First-principles data

Task: estimate the r²SCAN with independent particles and r²SCANh's gap, where absorption reaches 1 per μm result for K2PbO3 (Cmc21) (gap: own, wavelength: 589, thickness: 500).
Answer: E(α = 1 μm⁻¹) 2.74 eV

Task: estimate the DFT-r2SCAN result for D024 Pt3Ti (P63/mmc).
Answer: V/N 15.1 A^3/atom
In experiments on Pt3Ti (P-3m1), the volume is 14.61 Å³/atom (diffraction).

Task: estimate the r²SCAN+rVV10 result for the (100) surface of GaSbTe (Pnma).
Answer: surface energy 0.52 J/m2

Task: estimate the r²SCAN+rVV10 result for SrThBr6 (Pmma).
Answer: shear modulus 13 GPa and Young modulus 33 GPa

Q: What does DFT-r2SCAN give for hexagonal AlTa3B8 (P6/mmm)?
A: The V/N is 9.0 A^3/atom.

Task: estimate the DFT-r2SCAN result for perovskite RhCaO3.
Answer: attenuation length at a wavelength of 30.4 nm from time-dependent DFT 9.8 nm, attenuation length at a wavelength of 58.4 nm from time-dependent DFT 7.7 nm, R(30.4 nm) from TDDFT 4.03 % and R(58.4 nm) from TDDFT 8.4 %

Q: What does DFT-r2SCAN give for a (100)-oriented surface of tetragonal Ba3SiO5 (I4/mcm)?
A: The surface energy is 0.78 J/m2.

Q: What does DFT-r2SCAN give for β-NaFeO2-type MgSiN2?
A: The lattice thermal conductivity along the a axis at 300 K from the Boltzmann transport equation with r2SCAN is 53.59 W m⁻¹ K⁻¹, the lattice thermal conductivity along the b axis at 300 K (BTE, r2SCAN) is 60.82 W m⁻¹ K⁻¹, the r2SCAN BTE lattice thermal conductivity along c at 300 K is 60.26 W m⁻¹ K⁻¹, the MFP below which phonons contribute 50% of κ_lat at 300 K (r²SCAN, BTE) is 215.4 nm, the direction-averaged phonon thermal conductivity of the isotopically pure crystal at 300 K from the Boltzmann transport equation with r2SCAN is 60.93 W m⁻¹ K⁻¹ and the four-phonon contribution to the total scattering rate of heat-carrying phonons at 300 K (BTE, r2SCAN) is 2.1 %.
Experiment gives it a thermal conductivity of 23 W/(m K) (ceramic, 300 K).

Q: What does DFT-HSE06 give for anti-bixbyite Zn3N2?
A: The HSE06 conduction-band complexity factor is 0.9, the effective mass m* of electrons along the axis of smallest mass from the HSE06 hybrid functional is 0.10 mₑ, the HSE06 electron effective mass along the heaviest direction is 0.10 mₑ, the smallest HSE06 direct gap between the first and second conduction bands near the band edge is 2.26 eV, the assured electron Fermi-surface complexity factor N_v*K* at the HSE06 level is 0.9 and the assured m*_DOS,e (HSE06) is 0.09 mₑ.

Q: What does r²SCAN, quasi-harmonic to first order give for orthorhombic Rh2MgP (Cmcm)?
A: The r2SCAN-calculated average linear thermal expansivity at T = 300 K is 13.2 10⁻⁶/K, the mean α_L (r²SCAN, 300–1000 K) is 14.2 10⁻⁶/K, the Grüneisen γ (300 K, r²SCAN) is 1.96 and the constant-volume thermal pressure coefficient at 300 K from the r2SCAN functional is 5.20 MPa/K.

Task: estimate the Boltzmann equation in r²SCAN, with S's mass set to 127.6 result for In2CS (I-42d) (temperature: 300, mass of: S, mass: 127.6).
Answer: directionally averaged κ_L at 300 K from the r2SCAN phonon BTE with one element's mass altered 11.97 W m⁻¹ K⁻¹, lattice thermal conductivity along the most conductive direction at 300 K (BTE, r2SCAN, atomic mass of one element changed) 12.49 W m⁻¹ K⁻¹, lowest directional κ_L at 300 K (r2SCAN, phonon BTE, mass of one element altered) 11.72 W m⁻¹ K⁻¹, lattice thermal conductivity anisotropy κ_max/κ_min at 300 K with one element's mass changed (BTE, r2SCAN) 1.07, mean phonon thermal conductivity of the isotopically pure crystal at 300 K from the Boltzmann transport equation in r2SCAN, with the mass of one element altered 12.10 W m⁻¹ K⁻¹ and mean phonon Γ/ω at 300 K (r2SCAN BTE, atomic mass of one species altered) 0.52 %

Q: What does r²SCANh give for orthorhombic TiGeO4 (Cmmm)?
A: The V/N is 9.8 A^3/atom.

Q: What does Boltzmann equation in r²SCAN give for orthorhombic Dy3TlTe2 (Immm)?
A: The fraction of the phonon thermal conductivity carried by interband tunneling at 300 K (r2SCAN BTE) is 1.38 % and the mean ratio of phonon line width to phonon frequency at 300 K (DFT-BTE, r2SCAN) is 0.64 %.

Task: estimate the r²SCAN+U result for tetragonal NbGaSr2O6 (I4/m).
Answer: enthalpy of formation -3.06 eV atom⁻¹

Q: What does DFT-r2SCAN give for MgGa2SiN4 (I-42m)?
A: The density ρ is 4.70 g/cm³, the energy relative to competing phases is 29 meV atom⁻¹ and the cohesive energy E_c is 4.88 eV atom⁻¹.

Task: estimate the r²SCAN+rVV10 result for InSb-IV (Cmcm).
Answer: enthalpy of formation -0.07 eV atom⁻¹
Experiment gives InSb (zincblende, F-43m) a formation enthalpy of -30.5 kJ/mol (300 K).